MoRb2S4 (space group Pnma) | r2SCANh | volume 30.8 Å³ per atom; vs experiment: volume = 30.18 Å³/atom (293 K, diffraction)
Al(IO3)3 (space group P63) | r2SCAN | volume 14.2 Å³ per atom
TlCl3 (space group C2/m), NM calculation | r2SCAN+rVV10 | volume 27.7 Å³ per atom
NiNdGe (space group Pnma) | r2SCAN | volume 19.0 Å³ per atom